Calculated properties

formula & space group & functional & remark & magnetic moment [Bohr magnetons per atom] & observed \\
\hline
NH$_4$IO$_3$ & R3m & r2SCAN+D4 & - & 0.00 & - \\
Pb$_2$Pd$_3$S$_2$ & Cmcm & r2SCAN & - & 0.00 & - \\
PbSe & C2/m & PBE & - & 0.00 & - \\
ZrTiAs & P-62m & PBEsol & - & 0.00 & - \\
PtPdMn$_2$La$_4$O$_{12}$ & P$\bar{1}$ & r2SCAN+U & - & 0.00 & - \\
WFe$_2$LiO$_6$ & Fdd2 & r2SCAN+U & - & 0.00 & - \\
Ag$_2$RbPO$_4$ & I$\bar{4}$2m & HSE06 & - & 0.00 & - \\
Cs$_2$TeI$_6$ & Fm$\bar{3}$m & r2SCANh & - & 0.00 & - \\
Mn$_2$Li$_2$O$_5$ & C2/m & r2SCAN+U & the magnetic order is undecided & 0.33 & - \\
Na$_4$CoO$_4$F & No. 12 & r2SCAN & - & 0.00 & - \\
BiK$_6$H$_2$I & Fm$\bar{3}$m & r2SCAN+rVV10 & - & 0.00 & - \\
GdBO$_3$ & Pm$\bar{3}$m & r2SCAN & - & 0.00 & GdBO3 (C2/c): saturation moment per atom = 1.32 μB (powder, 2 K, magnetisation saturated in 9 T) \\
Cu$_{15}$Pt$_2$Y$_2$ & C2/m & r2SCAN & - & 0.00 & - \\
MnCd$_2$MgTe$_4$ & Pmn2$_1$ & r2SCAN+rVV10 & - & 0.00 & - \\
ScCoLiF$_6$ & P312 & r2SCAN+U & the magnetic order is undecided & 0.33 & - \\
NiRhVO5 & C2/c & r2SCAN+U & - & 0.00 & - \\
HfCuTlTe$_3$ & Cmcm & r2SCAN+rVV10 & - & 0.00 & - \\
Na7Fe2O2Cl9 & C2/m & r2SCAN+U & - & 0.00 & - \\
Cr$_2$Tl$_6$O$_7$ & P$\bar{6}$ & r2SCAN & - & 0.27 & - \\
Lu3O4Cl & Cmcm & PBE & - & 0.00 & - \\
CsBi2F7 & Cmmm & r2SCAN & - & 0.00 & - \\
Cd$_2$Pd$_3$Zr & P$\bar{3}$m1 & r2SCAN & - & 0.00 & - \\
AgC$_4$N$_3$ & R$\bar{3}$c & r2SCAN & - & 0.00 & - \\
Ta$_5$N$_6$ & P$\bar{6}$2m & r2SCAN & - & 0.00 & - \\
GaZnRh$_4$Nb$_2$ & P4/mmm & r2SCAN & - & 0.00 & - \\
perovskite CuSeO$_3$ & - & r2SCAN+rVV10 & - & 0.20 & saturation moment per atom = 0.14 μB (powder, magnetometry) \\
CrMgY$_2$O$_6$ & P2$_1$/c & PBE & - & 0.20 & - \\
TiIBr2 & Cmcm & r2SCAN+D4 & the magnetic order is undecided & 0.25 & - \\
CaNpF6 & Pmn21 & r2SCAN & the magnetic order is undecided & 0.38 & - \\
CrAg$_2$Rb$_2$S$_4$ & Ibam & r2SCAN+rVV10 & the magnetic order is undecided & 0.00 & - \\
Al$_2$IrLi & Fm$\bar{3}$m & r2SCAN & - & 0.00 & - \\
CaAgF$_4$ & I4/mcm & r2SCAN & - & 0.00 & - \\